| compound | space group | system | functional | remark | result | observed |
|---|---|---|---|---|---|---|
| Sr2BiTaO6 | R-3, #148 | - | HSE06 | - | calculated band gap 3.48 eV | - |
| BaLaZn2Sb2 | P-3m1 | - | HSE06 | - | electronic DOS in a window of about ±0.2 eV centered on the Fermi energy 0.527 states/eV per atom | - |
| Pb2ZrTiO6 | Pm, #6 | - | r²SCAN | - | mean atomic volume 16.2 Å³/atom | - |
| SnSi3Ge6 | Cm, #8 | under an applied pressure of 2 GPa | PBEsol | without LO-TO splitting | ω_max(Γ) 405 cm⁻¹ | - |
| 4H-SnS2 | P63mc | +2.25% shear strain between [1-100] and [11-20] | r2SCAN+D3(BJ) | without LO-TO splitting | ω_max(Γ) 363 cm⁻¹ | unstrained SnS2 (P-3m1): highest zone-centre phonon = 339 cm⁻¹ (single crystal, room-temperature far-infrared reflectivity) |
| Cu2Ga2STe3 | C2, #5 | [100], [010] shear strain component = +3.6% | r²SCAN | without LO-TO splitting | ω_max(Γ) 308 cm⁻¹ | - |
| Au3AsS4 | Pmn2_1, #31 | - | r²SCAN | without LO-TO splitting | ω_max(Γ) 384 cm⁻¹ | - |
| TaRh2Zn | I4/mmm, #139 | - | PBEsol | - | elastic-constant Debye temperature TD 361.5 K | - |
| LiGaSn | Fmmm, #69 | - | PET-OMat-S (machine-learned potential) | - | mean atomic volume 22.5 Å³/atom | - |
| CsH2As | C2, #5 | - | r2SCAN+D3(BJ) | - | mean atomic volume 23.2 Å³/atom | - |
| CdMgZnSSe2 | Cc | -1.5% uniaxial strain along [010] | DD-r2SCANH | - | calculated band gap 3.30 eV | - |
| Ga4Sb3P | P-43m, #215 | -4.5% axial strain along [111] at fixed cross-section | PBEsol | without LO-TO splitting | ω_max(Γ) 340 cm⁻¹ | - |